Calculated properties

- Hf1 O6 Pb2 Ti1 (Fm-3m, #225), ε_biax = -1% in the (001) plane: r²SCAN cell volume per atom 12.9 A^3/atom
- Ag3 Ni3 Sn2 (P-4m2, #115): WC cell volume per atom 15.4 A^3/atom
- IrNiSi4 (R-3m), at 2 GPa: GGA-PBE cell volume per atom 14.4 A^3/atom
- ordered Hf₀.₅Zr₀.₅N (P4mm, #99), ε_biax = +2% in the (001) plane: GGA-PBEsol cell volume per atom 11.9 A^3/atom
- Ta4CN3 (Cmmm): GGA-PBEsol cell volume per atom 10.6 A^3/atom
- ordered Ge₀.₇₅Si₀.₂₅ (P3m1, #156), ε_biax = -1.5% in the (0001) plane: GFN1-xTB (tight binding) cell volume per atom 23.2 A^3/atom
- hexagonal close-packed platinum: GGA-PBE cell volume per atom 15.8 A^3/atom; vs measured: Pt (Fm-3m): volume 15.08 Å³/atom (diffraction)
- C6 Si5 Sn1 (P3m1, #156): GFN1-xTB (tight binding) cell volume per atom 11.6 A^3/atom
- Fe2 Si2 Y1 (I4/mmm, #139), ε_biax = +2% in the (001) plane: GGA-PBEsol cell volume per atom 14.9 A^3/atom
- ordered Ta₀.₅Nb₀.₅P₂ (Cm, #8), +0.75% strain applied along the [100] axis: PET-OMat-S (machine-learned potential) cell volume per atom 16.3 A^3/atom
- Mo3 Se8 Sn1 (P-6m2, #187): rev-vdW-DF2 cell volume per atom 21.7 A^3/atom
- ordered HgS₀.₅Se₀.₅ (P-4m2, #115), +0.5% strain applied along the [001] axis: r²SCAN cell volume per atom 27.9 A^3/atom